Computed values

With TPSS, we obtain for AuCu$_{5}$Sn$_{6}$ [C2/m] a volume of 19.4 Å³/atom.
With PBEsol, we obtain for bcc Co a volume of 10.7 Å³/atom. Experimentally, Co (Fm-3m) has a volume of 11.13 Å³/atom (diffraction).
With rev-vdW-DF2, we obtain for MnPSe$_{3}$ [R-3] (strained +4.5% in shear between [11-20] and [1-100]) a largest spin moment on one atom of 4.112 μB, an energy relative to the unstrained cell of 4.025 meV/atom and a shear stress of 1.249 GPa. In the lab, unstrained MnPSe3 (R-3) shows an ordered moment of 3.6 μB (for Mn, 1.5 K, neutron powder diffraction).
Calculations on BaCl2 [Pnma] (-3.6% biaxial strain in the (001) plane) with PET-OMAD-S+D3(BJ) (machine-learned potential) yield an energy relative to the unstrained cell of 13.25 meV/atom and a mean in-plane stress, positive in tension of -2.269 GPa.
Calculations on Ni$_{2}$AsSb [P-6m2] (pressurized to 8 GPa) with PBEsol yield a density of states within about 0.2 eV of the Fermi level of 0.499 states/eV per atom and a mean Fermi velocity of 5.956 10⁵ m/s.
With r²SCAN, we obtain for B3V3N8 [P-6] (-3% uniaxial strain along [1-100]) a volume of 9.6 Å³/atom.
With r²SCAN, we obtain for Cd$_{2}$AsH [P4/mmm] an elastic constant C13 of 44.27 GPa, an elastic constant C33 of 110.5 GPa, an elastic constant C44 of 13.23 GPa and a Poisson's ratio (Hill average) of 0.417.
Calculations on polar orthorhombic ZrO$_{2}$ with PET-OMat-S (machine-learned potential) yield a volume of 11.6 Å³/atom. Experimentally, it has a volume of 11.28 Å³/atom (diffraction).
Calculations on WTiGe$_{2}$Si$_{2}$ [P4mm] with PBE yield a density of states within about 0.2 eV of the Fermi level of 0.339 states/eV per atom.
Calculations on AgCoHf$_{2}$F$_{11}$ [C2/m] with r²SCAN yield a magnetic moment of 0.20 μB/atom.
With LDA, we obtain for NbMo$_{2}$TaS$_{8}$ [P-6m2] (pressurized to 2 GPa) a volume of 17.1 Å³/atom.
With MACE-MPA-0 (machine-learned potential), we obtain for KLaZr$_{2}$O$_{6}$ [Pmm2] (remark: without LO-TO splitting) a highest zone-center phonon of 749 cm-1.
Calculations on TiMo$_{2}$NbS$_{8}$ [P3m1] ([1-100] axis strained uniaxially by -3%) with PBE+D3(BJ) yield a volume of 17.5 Å³/atom.
With PBEsol, we obtain for Zr$_{6}$AlSb [C2/m] (-2% equibiaxial strain in (001)) a volume of 20.8 Å³/atom.
With PBEsol, we obtain for InGa$_{2}$As$_{3}$ [Imm2] (+0.5% equibiaxial strain in (010)) a volume of 24.6 Å³/atom.
With revTPSS, we obtain for Ge$_{4}$S$_{2}$SeTe [Pm] (remark: doubtful: it includes the strain energy of another functional's geometry) a formation energy of -0.21 eV/atom.
Calculations on In$_{5}$GaP$_{2}$As$_{4}$ [Cm] with PET-OMAD-S+D3(BJ) (machine-learned potential) yield a bulk modulus of 63 GPa.
With LDA, we obtain for Hf$_{5}$NbN$_{6}$ [C2/m] (remark: doubtful: it includes the strain energy of another functional's geometry) a formation energy of -2.28 eV/atom.
With r²SCAN+rVV10, we obtain for K$_{2}$CuCl$_{4}$ [P4/mmm] (same cell size and shape as K$_{2}$PdCl$_{4}$) a magnetic moment of 0.14 μB/atom.
With LDA, we obtain for BiRuO$_{3}$ [P4mm] (pressurized to 5 GPa) a volume of 12.0 Å³/atom.
With r²SCAN, we obtain for RbFeVF6 [Imma] a largest spin moment on one atom of 3.760 μB.
Calculations on rock-salt LiCl [Fm-3m] (+2% biaxial strain in the (110) plane) with PBEsol yield a volume of 16.7 Å³/atom. Experiment gives unstrained LiCl (Fm-3m) a volume of 17.00 Å³/atom (diffraction).
With SCAN, we obtain for Cd3SeTe2 [P3m1] (remark: doubtful: it includes the strain energy of another functional's geometry) a formation energy of -0.53 eV/atom.
With PBE+U, we obtain for Li$_{3}$V$_{3}$TiO$_{8}$ [P2$_{1}$/c] a lattice constant a of 6.025 Å, a lattice constant b of 5.988 Å, a lattice constant c of 10.33 Å and a β of the conventional cell of 125.1 °.